DFT results

With LAK, we obtain for CuF2 (space group P42/mnm) an average DOS within approximately ±0.2 eV of the Fermi level of 0.488 states/eV per atom, a spin polarisation near the Fermi level of -100 % and a highest spin magnetic moment among all atomic sites of 0.774 Bohr magnetons. In experiments on CuF2 (P21/c), the ordered moment is 0.75 μB (for Cu, at 1.9 K, by neutron diffraction, on a powder).
Calculations on LuGe₂ (space group No. 65) ((100)-plane biaxial strain: +2%, cell clamped out of plane) with DFT-r2SCAN yield an average DOS within approximately ±0.2 eV of the Fermi level of 0.375 states/eV per atom, a strain-induced change in total energy of 8.735 meV/atom and a mean in-plane stress σ_∥ (positive = tensile) of 3.278 GPa.
Calculations on Sn₈AuPd (space group No. 21) with rSCAN yield an average DOS within approximately ±0.2 eV of the Fermi level of 0.376 states/eV per atom.
Calculations on NaZnGa8 (space group C2/m) with DFT-PBEsol (remark: doubtful) yield an average DOS within approximately ±0.2 eV of the Fermi level of 0.284 states/eV per atom.